Relaxed structures from a DFT study of Ge on Se's site in Bi2Se3 (R-3m)

They can include metastable forms and reference structures, such as a clean host or a free molecule. Learned potentials proposed many of the starting structures, and made any amorphous part.

A periodic cell (Bi20GeSe29, charge +4), relaxed in r2SCAN+rVV10:
50
Lattice="-10.3616 3.5894 0 -4.1447 -4.7858 -9.76 -6.217 -5.9823 9.76" pbc="T T T"
Bi -12.445 -2.402 -7.899
Bi -8.3 -2.334 -7.839
Se -14.497 -3.557 -6.3
Se -10.361 -3.56 -6.326
Se -6.159 -3.578 -6.272
Se -12.464 -0.016 -6.302
Se -12.403 -4.893 -3.653
Se -16.691 -4.939 -3.623
Se -8.377 -4.796 -3.596
Se -10.173 -1.246 -3.577
Se -6.231 -1.054 -3.602
Bi -6.558 -6.228 -2.153
Bi -12.069 -2.616 -2.15
Bi -4.124 -1.97 -2.1
Bi -18.749 -6.082 -1.982
Bi -10.414 -6.071 -2.022
Bi -14.539 -5.976 -2.005
Bi -8.143 -2.387 -1.979
Bi -10.379 1.169 -1.954
Ge -14.507 -1.209 -1.133
Se -10.388 -3.562 -0.164
Se -12.45 -7.144 -0.071
Se -8.253 -7.142 -0.148
Se -8.303 -0.028 -0.072
Se -4.147 -0.018 -0.134
Se -0.037 -0.038 -0.061
Se -16.545 -7.131 -0.032
Se -6.087 -3.666 0.023
Se -14.515 -3.455 -0.002
Se -12.555 -0.069 0.006
Bi -10.402 -8.422 1.893
Bi -16.613 -4.804 1.929
Bi -12.407 -4.772 1.899
Bi -10.343 -1.199 1.934
Bi -6.191 -1.17 1.932
Bi -2.067 -1.195 1.931
Bi -8.225 -4.837 1.967
Bi -14.476 -1.188 2.287
Se -14.517 -5.962 3.446
Se -10.366 -5.987 3.419
Se -8.264 -2.387 3.439
Se -6.289 -6.02 3.582
Se -12.344 -2.45 3.564
Se -4.125 -2.281 3.562
Se -8.256 -7.083 6.168
Se -14.595 -3.638 6.22
Se -6.21 -3.626 6.172
Se -10.376 -3.544 6.236
Bi -12.482 -4.68 7.802
Bi -8.275 -4.686 7.768

A periodic cell (Bi20GeSe29, charge +1, atomic moments summing to 0.6 μB), relaxed in r2SCAN+rVV10 with forces of up to 0.12 eV/Å left:
50
Lattice="-10.3616 3.5894 0 -4.1447 -4.7858 -9.76 -6.217 -5.9823 9.76" pbc="T T T"
Bi -8.349 -2.42 -7.868
Bi -12.483 -2.456 -7.746
Se -14.544 -3.634 -6.268
Se -10.362 -3.603 -6.257
Se -6.182 -3.597 -6.204
Se -12.686 -0.15 -5.942
Ge -14.288 -0.993 -4.203
Se -16.593 -4.823 -3.45
Se -12.449 -4.832 -3.51
Se -8.285 -4.8 -3.455
Se -10.319 -1.218 -3.499
Se -6.283 -1.135 -3.533
Bi -4.121 -2.39 -2.306
Bi -12.467 -2.338 -2.248
Bi -18.701 -6.022 -1.951
Bi -14.548 -6.007 -1.883
Bi -10.409 -5.959 -1.915
Bi -6.34 -6.049 -1.875
Bi -8.262 -2.404 -1.869
Bi -10.381 1.22 -1.879
Se -8.168 -7.104 -0.119
Se -20.696 -7.177 0.013
Se -10.397 -3.573 -0.035
Se -6.197 -3.578 -0.021
Se -12.435 0.011 0
Se -8.283 0.036 0.01
Se -16.562 -7.173 0.081
Se -12.387 -7.159 0.074
Se -4.142 0.069 0.059
Se -14.605 -3.649 0.155
Bi -8.247 -4.708 1.888
Bi -10.399 -1.218 1.882
Bi -6.206 -1.209 1.921
Bi -2.086 -1.237 1.869
Bi -14.461 -1.143 1.946
Bi -12.389 -4.783 1.993
Bi -16.429 -4.691 1.973
Bi -10.428 -8.4 2.065
Se -10.325 -5.97 3.506
Se -14.489 -5.924 3.507
Se -6.176 -5.895 3.482
Se -8.278 -2.379 3.469
Se -4.121 -2.352 3.497
Se -12.414 -2.344 3.507
Se -8.213 -7.072 6.229
Se -14.518 -3.609 6.292
Se -10.355 -3.573 6.309
Se -6.228 -3.596 6.299
Bi -12.434 -4.781 7.86
Bi -8.297 -4.765 7.879

A periodic cell (Bi20GeSe29, charge +1, atomic moments summing to 0.6 μB), relaxed in r2SCAN+rVV10 with forces of up to 0.14 eV/Å left:
50
Lattice="-10.3616 3.5894 0 -4.1447 -4.7858 -9.76 -6.217 -5.9823 9.76" pbc="T T T"
Bi -8.336 -2.377 -7.881
Bi -12.454 -2.408 -7.778
Se -10.344 -3.567 -6.277
Se -6.286 -3.499 -6.276
Se -14.52 -3.453 -6.169
Se -12.717 -0.103 -5.934
Ge -14.271 -1.32 -4.368
Se -12.427 -4.853 -3.551
Se -16.601 -4.777 -3.483
Se -8.311 -4.741 -3.452
Se -10.23 -1.176 -3.537
Se -6.218 -1.186 -3.454
Bi -12.442 -2.296 -2.406
Bi -4.129 -2.464 -2.081
Bi -18.676 -5.983 -1.944
Bi -14.539 -5.973 -1.9
Bi -6.359 -5.997 -1.932
Bi -10.42 -5.945 -1.908
Bi -8.256 -2.351 -1.85
Bi -10.38 1.243 -1.881
Se -8.149 -7.096 -0.116
Se -10.336 -10.728 0.001
Se -16.613 -7.136 0.001
Se -12.412 -7.119 0.029
Se -6.16 -3.576 -0.006
Se -4.126 -0.055 -0.039
Se -12.416 0.047 0.028
Se -14.573 -3.629 0.149
Se -10.306 -3.532 0.11
Se -8.282 0.072 0.059
Bi -2.104 -1.212 1.836
Bi -16.424 -4.67 1.915
Bi -8.257 -4.728 1.914
Bi -10.36 -1.239 1.914
Bi -6.202 -1.197 1.921
Bi -12.366 -4.766 1.971
Bi -14.454 -1.147 1.966
Bi -10.434 -8.387 2.071
Se -14.478 -5.971 3.465
Se -10.315 -5.962 3.519
Se -6.129 -5.926 3.506
Se -12.387 -2.352 3.511
Se -8.261 -2.37 3.481
Se -4.117 -2.328 3.493
Se -8.269 -7.126 6.297
Se -14.51 -3.6 6.287
Se -10.367 -3.554 6.3
Se -6.244 -3.536 6.307
Bi -12.437 -4.752 7.841
Bi -8.306 -4.751 7.865

A periodic cell (Bi38GeSe56, charge +3, atomic moments summing to 0.6 μB), relaxed in r2SCAN+rVV10:
95
Lattice="-4.1447 9.5717 -9.76 -14.5063 3.5894 0 -4.1447 11.9646 9.76" pbc="T T T"
Bi -16.554 11.974 -7.901
Bi -8.35 11.961 -7.873
Bi -12.445 11.979 -7.846
Se -4.244 7.238 -6.404
Se -6.201 10.648 -6.408
Se -14.524 10.728 -6.324
Se -10.387 10.781 -6.304
Se -16.584 14.339 -6.277
Se -12.465 14.346 -6.269
Se -8.277 14.313 -6.268
Ge -6.34 8.28 -4.884
Se -10.329 6 -3.495
Se -12.406 9.58 -3.478
Se -10.34 13.118 -3.488
Se -12.462 16.74 -3.512
Se -8.279 16.743 -3.53
Se -16.591 9.593 -3.447
Se -14.501 13.139 -3.435
Se -6.201 13.143 -3.432
Se -16.605 16.751 -3.434
Se -6.255 6.021 -3.326
Se -8.262 9.54 -3.338
Bi -14.501 8.369 -1.957
Bi -10.352 15.549 -2.009
Bi -6.212 15.58 -1.955
Bi -12.45 19.148 -2.002
Bi -8.274 19.138 -2.005
Bi -8.342 4.758 -1.902
Bi -4.062 4.775 -1.852
Bi -10.396 8.365 -1.888
Bi -12.393 11.946 -1.945
Bi -16.521 11.964 -1.874
Bi -8.26 12.025 -1.865
Bi -18.629 15.597 -1.865
Bi -14.5 15.572 -1.908
Bi -16.542 19.167 -1.936
Bi -6.174 8.395 -1.62
Se -14.627 10.828 -0.098
Se -18.657 17.809 -0.104
Se -10.362 17.9 -0.095
Se -12.475 21.576 -0.081
Se -10.403 3.587 0.004
Se -6.217 3.58 0.028
Se -2.075 3.591 -0.02
Se -12.459 7.163 -0.013
Se -8.246 7.194 0.009
Se -10.367 10.744 0.012
Se -16.581 14.36 0.022
Se -12.419 14.388 0.034
Se -8.297 14.364 -0.006
Se -14.49 17.962 -0.01
Se -20.734 21.529 -0.027
Se -16.545 21.532 0.032
Se -4.133 7.156 0.062
Se -6.228 10.789 0.069
Bi -10.354 20.359 1.512
Bi -14.457 5.98 1.89
Bi -10.358 5.975 1.938
Bi -12.428 9.567 1.947
Bi -10.375 13.123 1.919
Bi -14.54 13.158 1.938
Bi -16.556 16.743 1.918
Bi -12.414 16.662 1.862
Bi -8.327 16.71 1.885
Bi -18.685 20.349 1.918
Bi -14.594 20.404 1.87
Bi -6.21 5.967 1.994
Bi -16.588 9.539 1.978
Bi -8.288 9.588 1.98
Bi -4.134 9.571 1.995
Bi -6.231 13.161 1.992
Se -10.362 15.526 3.444
Se -16.583 19.172 3.443
Se -12.288 19.238 3.393
Se -14.504 8.338 3.47
Se -10.416 8.381 3.474
Se -6.213 8.372 3.512
Se -16.567 11.942 3.509
Se -12.453 11.954 3.465
Se -8.293 11.97 3.506
Se -18.625 15.571 3.491
Se -14.481 15.554 3.454
Se -6.243 15.58 3.468
Se -10.384 10.796 6.244
Se -6.215 10.77 6.237
Se -16.538 14.346 6.236
Se -18.637 17.977 6.231
Se -14.498 10.771 6.275
Se -12.463 14.39 6.271
Se -8.291 14.41 6.271
Bi -16.557 16.768 7.744
Bi -14.528 13.152 7.798
Bi -10.363 13.205 7.773
Bi -6.207 13.175 7.756
Se -18.604 15.578 9.677

A periodic cell (Bi20GeSe29, charge +3, atomic moments summing to 0.6 μB), relaxed in r2SCAN+rVV10:
50
Lattice="-10.3616 3.5894 0 -4.1447 -4.7858 -9.76 -6.217 -5.9823 9.76" pbc="T T T"
Bi -12.502 -2.368 -7.806
Bi -8.477 -2.302 -7.838
Se -6.226 -3.547 -6.505
Se -10.366 -3.539 -6.257
Se -14.515 -3.556 -6.207
Se -12.465 0.01 -6.225
Ge -5.849 -3.769 -4.077
Se -12.425 -4.786 -3.476
Se -16.586 -4.744 -3.461
Se -8.101 -4.702 -3.461
Se -6.193 -1.295 -3.446
Se -10.352 -1.225 -3.424
Bi -18.714 -5.951 -1.987
Bi -14.531 -5.963 -1.966
Bi -10.474 -6.05 -1.884
Bi -12.401 -2.44 -1.897
Bi -10.357 1.221 -1.921
Bi -6.14 -6.052 -1.762
Bi -8.325 -2.326 -1.775
Bi -4.082 -2.302 -1.713
Se -12.349 -7.148 -0.079
Se -10.491 -3.529 -0.075
Se -4.136 -0.041 -0.053
Se -10.352 -10.743 -0.002
Se -16.6 -7.189 -0.021
Se -8.225 -7.123 -0.009
Se -8.277 0.019 0.035
Se -14.497 -3.644 0.066
Se -6.208 -3.585 0.083
Se -12.419 -0.022 0.054
Bi -10.22 -8.307 1.852
Bi -2.043 -1.327 1.887
Bi -12.42 -4.796 2.02
Bi -16.578 -4.737 2.017
Bi -8.26 -4.748 2.028
Bi -14.49 -1.203 1.995
Bi -10.344 -1.194 2.037
Bi -6.213 -1.207 1.98
Se -14.527 -5.986 3.537
Se -10.334 -5.983 3.522
Se -12.412 -2.402 3.55
Se -4.11 -2.387 3.511
Se -6.241 -5.958 3.563
Se -8.262 -2.359 3.566
Se -6.245 -3.58 6.231
Se -8.326 -7.221 6.313
Se -14.525 -3.572 6.267
Se -10.399 -3.596 6.273
Bi -8.306 -4.786 7.785
Bi -12.471 -4.654 7.888

A periodic cell (Bi38GeSe56, charge +3, atomic moments summing to 0.6 μB), relaxed in r2SCAN+rVV10:
95
Lattice="-4.1447 9.5717 -9.76 -14.5063 3.5894 0 -4.1447 11.9646 9.76" pbc="T T T"
Bi -8.457 12.013 -7.963
Bi -12.491 11.946 -7.85
Bi -16.619 11.983 -7.837
Se -6.2 10.784 -6.504
Se -4.17 7.183 -6.307
Se -14.536 10.747 -6.293
Se -10.388 10.782 -6.328
Se -16.599 14.325 -6.275
Se -12.483 14.348 -6.281
Se -8.314 14.327 -6.292
Ge -5.886 10.57 -4.061
Se -10.381 5.98 -3.5
Se -16.614 9.598 -3.476
Se -12.454 9.567 -3.502
Se -14.516 13.142 -3.453
Se -10.349 13.152 -3.456
Se -12.455 16.734 -3.479
Se -8.299 16.749 -3.464
Se -6.231 6.02 -3.423
Se -8.156 9.637 -3.445
Se -6.182 13.006 -3.432
Se -16.603 16.733 -3.409
Bi -8.335 4.774 -1.984
Bi -14.555 8.358 -1.994
Bi -8.315 19.163 -1.965
Bi -4.149 4.777 -1.932
Bi -10.488 8.345 -1.934
Bi -16.551 11.965 -1.907
Bi -12.434 11.969 -1.94
Bi -10.381 15.531 -1.947
Bi -14.484 15.552 -1.907
Bi -6.228 15.683 -1.863
Bi -12.447 19.136 -1.938
Bi -16.556 19.168 -1.924
Bi -8.345 12.002 -1.758
Bi -6.239 8.273 -1.704
Bi -18.545 15.609 -1.716
Se -12.4 7.221 -0.088
Se -14.649 10.823 -0.113
Se -20.735 21.464 -0.058
Se -10.391 3.592 -0.017
Se -6.254 3.601 0.001
Se -2.063 3.587 -0.019
Se -8.271 7.197 -0.03
Se -4.146 7.152 0.041
Se -10.36 10.741 -0.022
Se -16.568 14.342 0.047
Se -12.437 14.328 0
Se -8.294 14.359 0.015
Se -18.658 17.873 -0.023
Se -14.524 17.932 0.004
Se -10.372 17.922 0.002
Se -16.601 21.534 0.002
Se -12.449 21.528 -0.022
Se -6.236 10.765 0.07
Bi -14.434 6.026 1.797
Bi -10.403 20.187 1.806
Bi -10.366 5.953 1.929
Bi -16.61 9.54 1.944
Bi -12.448 9.587 1.946
Bi -10.389 13.163 1.93
Bi -12.473 16.715 1.907
Bi -14.528 20.329 1.897
Bi -6.237 5.984 1.983
Bi -8.293 9.596 1.972
Bi -4.153 9.553 1.981
Bi -14.528 13.147 1.954
Bi -6.239 13.134 1.991
Bi -16.574 16.731 1.973
Bi -8.311 16.717 1.975
Bi -18.661 20.336 1.969
Se -14.483 8.35 3.441
Se -10.428 8.365 3.45
Se -12.432 19.122 3.436
Se -6.235 8.372 3.511
Se -16.57 11.929 3.489
Se -12.445 11.948 3.479
Se -8.319 11.964 3.507
Se -18.652 15.541 3.505
Se -14.505 15.53 3.493
Se -10.384 15.535 3.478
Se -6.221 15.555 3.503
Se -16.578 19.148 3.477
Se -14.519 10.777 6.312
Se -10.374 10.765 6.276
Se -6.25 10.764 6.271
Se -16.593 14.338 6.26
Se -12.44 14.354 6.264
Se -8.309 14.358 6.284
Se -18.681 17.927 6.25
Bi -14.49 13.18 7.824
Bi -10.363 13.154 7.823
Bi -6.234 13.158 7.813
Bi -16.613 16.71 7.783
Se -18.64 15.555 9.735

A periodic cell (Bi20GeSe29, charge +3, atomic moments summing to 0.6 μB), relaxed in r2SCAN+rVV10 with forces of up to 0.17 eV/Å left:
50
Lattice="-10.3616 3.5894 0 -4.1447 -4.7858 -9.76 -6.217 -5.9823 9.76" pbc="T T T"
Bi -12.409 -2.455 -7.969
Bi -8.327 -2.422 -7.874
Se -10.358 -3.583 -6.308
Se -6.193 -3.551 -6.253
Se -12.492 0.038 -6.319
Se -14.429 -3.471 -6.194
Ge -13.182 -1.302 -4.398
Se -16.619 -4.818 -3.511
Se -8.281 -4.814 -3.485
Se -10.722 -1.252 -3.499
Se -6.178 -1.238 -3.476
Se -12.457 -4.709 -3.399
Bi -18.706 -6.046 -1.993
Bi -14.56 -5.994 -1.977
Bi -10.397 -6.025 -1.978
Bi -4.083 -2.425 -1.996
Bi -6.329 -6.076 -1.909
Bi -8.169 -2.467 -1.911
Bi -10.435 1.236 -1.935
Bi -12.342 -2.496 -1.551
Se -8.167 -7.109 -0.127
Se -6.305 -3.561 -0.094
Se -4.135 -0.119 -0.078
Se -16.571 -7.175 0.007
Se -12.426 -7.144 0.013
Se -10.373 -3.542 0.033
Se -8.329 0.003 0.016
Se -14.592 -3.628 0.101
Se -12.429 0.019 0.072
Bi -10.508 -8.362 1.888
Bi -16.453 -4.758 1.902
Bi -6.22 -1.202 1.933
Bi -12.43 -4.802 2.007
Bi -8.235 -4.799 2.037
Bi -14.457 -1.157 2.023
Bi -10.341 -1.154 2.02
Bi -2.057 -1.194 1.969
Se -14.52 -6.023 3.494
Se -10.371 -6 3.502
Se -6.201 -5.967 3.533
Se -12.454 -2.359 3.542
Se -8.276 -2.384 3.526
Se -4.14 -2.346 3.522
Se -14.552 -3.654 6.248
Se -10.4 -3.593 6.246
Se -6.243 -3.597 6.239
Se -8.312 -7.131 6.256
Bi -12.447 -4.797 7.812
Bi -8.332 -4.754 7.812
Se -6.231 -5.994 9.729

A periodic cell (Bi20GeSe29, charge +4), relaxed in HSE06:
50
Lattice="-10.3616 3.5894 0 -4.1447 -4.7858 -9.76 -6.217 -5.9823 9.76" pbc="T T T"
Bi -12.48 -2.409 -7.835
Bi -8.466 -2.306 -7.846
Se -6.188 -3.572 -6.438
Se -14.474 -3.623 -6.257
Se -10.329 -3.55 -6.317
Se -12.416 -0.032 -6.269
Ge -5.792 -3.793 -4.038
Se -12.399 -4.816 -3.459
Se -8.04 -4.706 -3.504
Se -6.156 -1.34 -3.466
Se -16.582 -4.786 -3.432
Se -10.296 -1.256 -3.393
Bi -18.717 -6.013 -2
Bi -14.504 -5.984 -1.96
Bi -10.487 -6.131 -1.901
Bi -12.245 -2.514 -1.869
Bi -10.32 1.19 -1.898
Bi -8.24 -2.349 -1.801
Bi -6.267 -6.151 -1.712
Bi -4.036 -2.271 -1.724
Se -12.308 -7.179 -0.113
Se -8.204 -7.131 -0.063
Se -10.457 -3.567 -0.112
Se -4.103 -0.099 -0.082
Se -20.686 -7.17 0.003
Se -16.556 -7.239 -0.025
Se -14.494 -3.663 0.047
Se -8.239 -0.023 0.012
Se -6.188 -3.613 0.07
Se -12.392 -0.033 0.061
Bi -2.007 -1.4 1.885
Bi -10.238 -8.388 1.964
Bi -12.394 -4.82 1.981
Bi -8.177 -4.782 2.04
Bi -16.538 -4.745 1.982
Bi -6.182 -1.258 1.955
Bi -14.444 -1.233 1.952
Bi -10.309 -1.229 2.011
Se -14.522 -6.008 3.474
Se -10.304 -5.994 3.476
Se -6.197 -5.994 3.531
Se -12.385 -2.446 3.491
Se -8.222 -2.397 3.528
Se -4.078 -2.435 3.466
Se -6.225 -3.641 6.229
Se -8.277 -7.238 6.33
Se -14.494 -3.614 6.297
Se -10.369 -3.61 6.297
Bi -8.279 -4.811 7.778
Bi -12.423 -4.657 7.904

A periodic cell (Bi20GeSe29, charge +3, net moment 1 μB), relaxed in HSE06:
50
Lattice="-10.3616 3.5894 0 -4.1447 -4.7858 -9.76 -6.217 -5.9823 9.76" pbc="T T T"
Bi -12.449 -2.445 -7.893
Bi -8.438 -2.359 -7.917
Se -10.389 -3.575 -6.321
Se -6.043 -3.603 -6.204
Se -14.529 -3.47 -6.223
Se -12.578 -0.095 -6.164
Ge -14.491 -1.175 -4.942
Se -6.202 -1.203 -3.453
Se -16.582 -4.79 -3.42
Se -12.422 -4.756 -3.406
Se -8.279 -4.81 -3.414
Se -10.377 -1.241 -3.389
Bi -18.711 -6.002 -1.988
Bi -14.518 -5.974 -1.926
Bi -10.386 -6.023 -1.936
Bi -8.207 -2.392 -1.901
Bi -4.138 -2.406 -1.937
Bi -10.379 1.231 -1.898
Bi -6.328 -6.017 -1.824
Bi -12.272 -2.417 -1.811
Se -8.168 -7.124 -0.077
Se -4.147 -0.079 -0.054
Se -10.345 -10.75 -0.013
Se -6.224 -3.588 0.029
Se -10.468 -3.503 -0.012
Se -8.301 0.004 0.035
Se -16.538 -7.185 0.117
Se -12.407 -7.185 0.052
Se -14.575 -3.633 0.145
Se -12.435 0.029 0.062
Bi -2.097 -1.223 1.844
Bi -10.38 -8.35 1.911
Bi -16.425 -4.693 1.923
Bi -10.365 -1.264 1.93
Bi -6.226 -1.209 1.943
Bi -12.427 -4.821 2.017
Bi -8.201 -4.781 2.024
Bi -14.458 -1.15 1.987
Se -14.52 -5.999 3.482
Se -10.331 -6.003 3.486
Se -6.193 -5.925 3.527
Se -12.409 -2.377 3.5
Se -8.289 -2.387 3.487
Se -4.107 -2.338 3.476
Se -8.318 -7.178 6.331
Se -14.532 -3.614 6.287
Se -10.379 -3.572 6.32
Se -6.224 -3.597 6.291
Bi -12.455 -4.789 7.809
Bi -8.329 -4.791 7.858

A periodic cell (Bi20GeSe29, charge +2), relaxed in HSE06:
50
Lattice="-10.3616 3.5894 0 -4.1447 -4.7858 -9.76 -6.217 -5.9823 9.76" pbc="T T T"
Bi -8.295 -2.403 -7.803
Bi -12.383 -2.285 -7.815
Se -6.172 -3.698 -6.372
Se -14.589 -3.523 -6.378
Se -10.363 -3.53 -6.267
Se -12.405 0.062 -6.242
Ge -6.217 -5.985 -4.834
Se -12.373 -4.804 -3.388
Se -10.345 -1.216 -3.402
Se -6.167 -1.18 -3.42
Se -8.174 -4.779 -3.277
Se -16.534 -4.66 -3.274
Bi -10.366 1.219 -1.966
Bi -10.314 -6.059 -1.862
Bi -18.618 -5.968 -1.888
Bi -14.392 -5.99 -1.886
Bi -4.199 -2.483 -1.881
Bi -12.363 -2.419 -1.834
Bi -8.232 -2.29 -1.848
Bi -6.013 -5.797 -1.656
Se -10.389 -3.486 -0.054
Se -4.152 0.004 -0.076
Se -12.379 -7.184 -0.009
Se -20.652 -7.117 -0.04
Se -12.428 -0.046 -0.017
Se -16.57 -7.175 0.111
Se -8.248 -7.179 0.089
Se -14.439 -3.548 0.117
Se -6.159 -3.5 0.094
Se -8.254 -0.008 0.085
Bi -2.016 -1.155 1.603
Bi -10.229 -8.315 1.893
Bi -10.357 -1.229 1.93
Bi -16.516 -4.791 1.986
Bi -12.394 -4.828 1.995
Bi -8.212 -4.769 1.999
Bi -14.408 -1.245 1.999
Bi -6.256 -1.09 1.96
Se -3.954 -2.262 3.429
Se -14.449 -5.987 3.508
Se -10.284 -5.956 3.489
Se -6.18 -5.92 3.515
Se -12.38 -2.433 3.508
Se -8.268 -2.346 3.481
Se -8.322 -7.228 6.349
Se -14.508 -3.561 6.303
Se -6.152 -3.609 6.332
Se -10.347 -3.55 6.319
Bi -8.281 -4.783 7.831
Bi -12.426 -4.743 7.81

A periodic cell (Bi20GeSe29, charge +1, net moment 1 μB), relaxed in HSE06:
50
Lattice="-10.3616 3.5894 0 -4.1447 -4.7858 -9.76 -6.217 -5.9823 9.76" pbc="T T T"
Bi -8.342 -2.427 -7.897
Bi -12.484 -2.463 -7.764
Se -14.539 -3.609 -6.295
Se -10.356 -3.61 -6.312
Se -6.225 -3.581 -6.266
Se -12.696 -0.15 -5.983
Ge -14.164 -1.001 -4.184
Se -12.446 -4.839 -3.505
Se -10.305 -1.237 -3.487
Se -6.264 -1.164 -3.501
Se -16.603 -4.839 -3.426
Se -8.306 -4.809 -3.424
Bi -12.437 -2.362 -2.275
Bi -4.129 -2.399 -2.263
Bi -6.38 -6.07 -1.855
Bi -18.701 -6.043 -1.944
Bi -14.563 -6.026 -1.877
Bi -10.423 -5.971 -1.916
Bi -8.257 -2.419 -1.859
Bi -10.386 1.211 -1.872
Se -8.174 -7.117 -0.119
Se -16.572 -7.176 0.036
Se -10.353 -3.582 -0.013
Se -6.19 -3.595 -0.033
Se -12.421 0.017 0.002
Se -8.29 0.042 0.008
Se -4.14 0.035 0.018
Se -10.343 3.574 -0.002
Se -12.395 -7.172 0.059
Se -14.602 -3.654 0.134
Bi -2.091 -1.255 1.834
Bi -16.389 -4.686 1.946
Bi -8.25 -4.709 1.87
Bi -14.462 -1.152 1.924
Bi -10.395 -1.22 1.864
Bi -6.208 -1.22 1.897
Bi -12.373 -4.792 1.961
Bi -10.46 -8.419 2.053
Se -6.15 -5.908 3.444
Se -8.271 -2.379 3.428
Se -4.123 -2.356 3.448
Se -10.325 -5.984 3.458
Se -14.458 -5.937 3.459
Se -12.407 -2.355 3.455
Se -8.244 -7.097 6.264
Se -14.523 -3.625 6.314
Se -10.367 -3.584 6.333
Se -6.231 -3.598 6.325
Bi -12.442 -4.781 7.866
Bi -8.299 -4.767 7.878

A periodic cell (Bi20GeSe29), relaxed in HSE06:
50
Lattice="-10.3616 3.5894 0 -4.1447 -4.7858 -9.76 -6.217 -5.9823 9.76" pbc="T T T"
Bi -8.361 -2.405 -7.909
Bi -12.524 -2.45 -7.69
Se -14.56 -3.672 -6.302
Se -10.369 -3.597 -6.303
Se -6.303 -3.546 -6.298
Se -12.916 -0.264 -5.806
Ge -14.398 -1.137 -3.952
Se -16.613 -4.852 -3.473
Se -12.454 -4.8 -3.474
Se -8.323 -4.78 -3.495
Se -10.286 -1.211 -3.487
Se -6.234 -1.183 -3.482
Bi -4.072 -2.432 -2.209
Bi -12.45 -2.263 -2.238
Bi -6.315 -6.008 -2.103
Bi -18.676 -6.001 -1.906
Bi -14.535 -6.013 -1.885
Bi -10.41 -5.958 -1.913
Bi -8.243 -2.389 -1.868
Bi -10.356 1.23 -1.886
Se -8.119 -7.096 -0.171
Se -16.611 -7.165 0.011
Se -12.393 -7.163 0.037
Se -10.278 -3.629 0.014
Se -6.169 -3.598 -0.028
Se -12.402 0.036 0.007
Se -8.271 0.036 0.008
Se -4.133 0.055 0.05
Se -10.348 3.579 0.003
Se -14.577 -3.651 0.12
Bi -8.243 -4.737 1.813
Bi -2.104 -1.242 1.832
Bi -12.363 -4.802 1.942
Bi -16.4 -4.66 1.878
Bi -10.374 -1.251 1.866
Bi -14.459 -1.157 1.916
Bi -6.206 -1.225 1.873
Bi -10.445 -8.445 2.111
Se -14.464 -5.909 3.428
Se -6.106 -5.923 3.43
Se -12.389 -2.37 3.445
Se -8.255 -2.401 3.408
Se -4.125 -2.362 3.443
Se -10.318 -5.994 3.462
Se -8.212 -7.109 6.26
Se -14.496 -3.613 6.327
Se -10.353 -3.583 6.332
Se -6.236 -3.596 6.334
Bi -12.43 -4.785 7.863
Bi -8.281 -4.771 7.872

A periodic cell (Bi20GeSe29, charge -1, net moment 1 μB), relaxed in HSE06:
50
Lattice="-10.3616 3.5894 0 -4.1447 -4.7858 -9.76 -6.217 -5.9823 9.76" pbc="T T T"
Bi -12.435 -2.392 -7.793
Bi -8.277 -2.442 -7.823
Se -14.51 -3.567 -6.287
Se -10.371 -3.593 -6.308
Se -6.205 -3.611 -6.276
Se -12.456 -0.031 -6.243
Ge -14.493 -1.207 -3.782
Se -8.332 -4.783 -3.479
Se -10.336 -1.198 -3.481
Se -6.253 -1.193 -3.477
Se -16.593 -4.829 -3.449
Se -12.431 -4.834 -3.445
Bi -6.166 -5.92 -2.165
Bi -12.479 -2.334 -2.152
Bi -4.145 -2.465 -2.142
Bi -18.651 -5.974 -1.866
Bi -14.512 -5.966 -1.872
Bi -10.354 -5.978 -1.87
Bi -8.286 -2.391 -1.888
Bi -10.381 1.205 -1.889
Se -16.574 -7.19 0.026
Se -12.435 -7.172 0.028
Se -8.31 -7.207 0.044
Se -14.531 -3.613 0.039
Se -10.317 -3.593 0.034
Se -6.218 -3.584 -0.011
Se -12.416 0.008 0.003
Se -8.296 -0.004 -0.005
Se -10.363 3.574 0.009
Se -4.136 0.048 0.055
Bi -12.443 -4.774 1.895
Bi -8.286 -4.767 1.858
Bi -16.54 -4.746 1.918
Bi -14.503 -1.196 1.874
Bi -10.381 -1.198 1.896
Bi -6.206 -1.23 1.88
Bi -2.078 -1.208 1.897
Bi -10.32 -8.359 1.951
Se -10.348 -5.967 3.437
Se -6.167 -5.956 3.426
Se -14.49 -5.935 3.434
Se -12.434 -2.364 3.421
Se -8.281 -2.384 3.413
Se -4.146 -2.39 3.426
Se -8.259 -7.153 6.287
Se -14.5 -3.594 6.368
Se -10.364 -3.594 6.36
Se -6.221 -3.6 6.371
Bi -12.433 -4.795 7.872
Bi -8.3 -4.791 7.878

A periodic cell (Bi20GeSe29, charge -2), relaxed in HSE06:
50
Lattice="-10.3616 3.5894 0 -4.1447 -4.7858 -9.76 -6.217 -5.9823 9.76" pbc="T T T"
Se -4.159 -4.793 -9.737
Bi -12.42 -2.387 -7.799
Bi -8.269 -2.447 -7.83
Se -14.511 -3.578 -6.294
Se -10.386 -3.587 -6.302
Se -6.261 -3.607 -6.282
Se -12.39 0.009 -6.273
Ge -14.519 -1.212 -3.882
Se -8.319 -4.769 -3.456
Se -10.361 -1.185 -3.462
Se -6.256 -1.216 -3.455
Se -16.572 -4.818 -3.43
Se -12.454 -4.823 -3.435
Bi -6.078 -5.886 -2.108
Bi -4.161 -2.552 -2.114
Bi -12.591 -2.3 -2.103
Bi -18.636 -5.962 -1.862
Bi -14.505 -5.969 -1.886
Bi -10.349 -5.948 -1.877
Bi -8.322 -2.391 -1.902
Bi -10.388 1.19 -1.897
Se -16.604 -7.183 0.012
Se -12.435 -7.19 0.039
Se -14.483 -3.598 0.029
Se -6.214 -3.575 0.029
Se -12.406 0.014 0.022
Se -8.285 0.006 0.017
Se -8.361 -7.226 0.078
Se -10.286 -3.612 0.063
Se -4.136 0.055 0.063
Bi -10.309 -8.346 1.939
Bi -16.544 -4.755 1.915
Bi -12.435 -4.776 1.897
Bi -8.296 -4.767 1.869
Bi -14.506 -1.206 1.887
Bi -10.376 -1.197 1.896
Bi -6.204 -1.227 1.89
Bi -2.085 -1.199 1.911
Se -6.147 -5.972 3.44
Se -14.478 -5.92 3.433
Se -12.421 -2.376 3.429
Se -8.275 -2.385 3.426
Se -4.151 -2.4 3.439
Se -10.346 -5.966 3.457
Se -8.269 -7.183 6.309
Se -14.493 -3.591 6.377
Se -10.364 -3.602 6.363
Se -6.23 -3.589 6.378
Bi -12.435 -4.814 7.876
Bi -8.295 -4.805 7.89
